| compound | symmetry | system | experiment | functional | remark | result |
|---|---|---|---|---|---|---|
| Cd5HgS3Te3 | Pm | - | - | revPBE+D3(BJ) | - | calculated band gap 0.48 eV |
| LiNaSiH<sub>6</sub>(110) | F-43m | 5.0 Å thick layer | - | HSE06@PBE | - | electron affinity 2.41 eV |
| CuCo | C2/m | - | - | DFT-PBEsol | - | formation energy 0.16 eV per atom |
| PdK<sub>2</sub>C<sub>2</sub> | P-3m1 | neutral vacancy on the carbon sublattice (VC), supercell of 30 atoms | - | DFT (LDA) | - | net spin moment of the cell 2 μB; largest spin moment on one atom 0.441 μB |
| Al<sub>5</sub>YN<sub>6</sub> | P2/m | - | - | DFT-r2SCAN | - | density 4.549 g/cm³; mean distance to the nearest neighbour 2.033 Å; lattice constant a 5.175 Å; lattice constant b 2.975 Å; lattice constant c 7.300 Å; β of the conventional cell 90.09 ° |
| V<sub>2</sub>TaNbSe<sub>8</sub> | P-1 | - | - | DFT-PBEsol | - | volume 20.0 Å³ per atom |
| AlGaInSb<sub>3</sub> | Imm2 | - | - | DFT-PBEsol | - | lattice constant a 4.434 Å; lattice constant b 4.442 Å; lattice constant c 18.70 Å; density 5.202 g/cm³; mean distance to the nearest neighbour 2.690 Å; shortest distance between two atoms 2.664 Å |
| GeTiO<sub>3</sub> | R-3 | 2D sheet, 1L | - | DFT (LDA) | - | electron effective mass 2.41 electron masses |
| silver bismuth sulphide | R-3m | - | AgBiS2 (alloy, Fm-3m): band gap 0.79 eV (photothermal deflection spectroscopy) | PBE0@PBE | - | calculated band gap 1.74 eV |
| manganese bismuthide(10-10) | P6<sub>3</sub>/mmc | 3.7 Å thick layer | - | DFT-r2SCAN | - | magnetic moment 1.84 μB per atom |
| PtSTe | P3m1 | neutral vacancy on the platinum sublattice (VPt), 27-atom supercell, elemental reference states | - | SevenNet-0 (machine-learned potential) | doubtful: it includes the strain energy of another functional's geometry | formation energy 0.61 eV |
| ZnNiCo<sub>3</sub>La | P-6m2 | - | - | SCAN | doubtful: it includes the strain energy of another functional's geometry | energy of mixing from LaNi4Zn and LaCo4Zn in the P-6m2 structure -31.95 meV/atom |